DFT results

At the DFT (PBEsol) level, LuYO4 (Cm) shows an E_f of -3.03 eV per atom.

According to hybrid DFT (HSE06), Zr2Ir3In2 (R-3m) has a N(E) within ~0.2 eV of E_F of 0.211 states/eV per atom.

According to PET-OMAD-S+D3(BJ) (machine-learned potential), pyrochlore-type scandium disilicate has a lowest optical phonon frequency at Γ (imaginary shown as negative) of 67.87 1/cm.

At the DFT-LDA level, GaCo2Fe (Fm-3m) (+1.5% uniaxial strain along [111], other dimensions held) shows a net magnetic moment μ of 1.24 μB per atom. Experiment gives unstrained GaCo2Fe (Fm-3m) a saturation moment per atom of 1.26 μB.

According to DFT (PBEsol), Ti2InP (P63/mmc) (remark: without LO-TO splitting) has a maximum zone-center phonon frequency (no LO-TO splitting) of 441 1/cm.

According to DFT (PBEsol), ZnBeTe2 (R3m) (+1.2% biaxial strain in the (0001) plane) has a computed bandgap of 1.79 eV.

At the SevenNet-0 (machine-learned potential) level, Mn2Mg2SiGe (Imma) (remark: not the ground state) shows a transverse wave speed c_T in a polycrystalline solid of 2.016 km s⁻¹ and a Debye characteristic temperature from elastic data of 270.6 K.

According to DFT (PBEsol), GaAl2B2As5 (Imm2) (remark: doubtful: the gap is so narrow that the bands may be inverted) has a CBM effective mass of 0.36 m0.

According to DFT (PBEsol), ZnHg2Mg2S5 (Cm) has an incompressibility of 62 GPa.

According to r2SCAN+D3(BJ), Zr4HfS3Se7 (P3m1) has a mean atomic volume of 24.6 Å3/atom.

According to DFT (PBEsol), AlAgTa2 (I4/mmm) has a c33 of 235.2 GPa, a c44 of 110.7 GPa, a ħω_p (directional average) of 5.338 eV, an ω_p (basal plane) of 6.056 eV, a directionally averaged resistivity–mean free path product of 10.87 10⁻¹⁶ Ω m² and an in-plane ρλ product of 8.906 10⁻¹⁶ Ω m².

At the DFT-LDA level, Ga3Cd (P4/mmm) shows a N(E) within ~0.2 eV of E_F of 0.349 states/eV per atom and an average Fermi velocity of 13.84 10⁵ m/s.

According to rVV10, PdSn2TeS4Se (P1) has a lowest optical phonon frequency at Γ (imaginary shown as negative) of 57.84 1/cm.

At the DFT (r2SCAN) level, AlInTa2 (I-4m2) (on the lattice of Zr2InAl) shows a computed bandgap of 0.00 eV.

At the WC level, Sn2Au2Ba (I4/mmm) (remark: doubtful: it includes the strain energy of another functional's geometry) shows an E_f of -0.61 eV per atom.

According to rVV10, W3Te5S (Cm) has a mean atomic volume of 25.6 Å3/atom.

At the LC-ωPBE+SOC level, Sc2Ba2O5 (P4/mmm) shows a computed bandgap of 8.11 eV.

According to DFT (PBEsol), SrCa3Te2S2 (Cmmm) has a lowest optical phonon frequency at Γ (imaginary shown as negative) of 22.30 1/cm, a mean electronic dielectric constant ε_∞ of 5.973 and a polarization-averaged long-wavelength refractive index of 2.444.

At the DFT (r2SCAN) level, Cr2La2O3Se2 (I4/mmm) (on the lattice of La2Cr2O3S2) shows a N(E) within ~0.2 eV of E_F of 0.238 states/eV per atom, an electron spin polarization in an energy window around E_F of 97.84 % and a maximum local spin moment of 3.262 Bohr magnetons.

At the hybrid DFT (HSE06) level, Pb2Zn5S5Te2 (R3m) (on the lattice of Cd2Zn5S5Te2) shows a computed bandgap of 1.27 eV.

According to DFT (PBEsol), TiCo2Pt (P4/mmm) has an E_f of -0.54 eV per atom.

According to HISS, CsCl-type FeCo has a net magnetic moment μ of 2.50 μB per atom. Experiment gives it a saturation moment per atom of 2.35 μB (CuZn type, 0 K, ordered state).

According to DFT (PBEsol), AuLiH2 (R-3m) has a computed bandgap of 0.00 eV.

According to DFT (r2SCAN), YAuInGa4 (P4/mmm) has a mean atomic volume of 20.2 Å3/atom.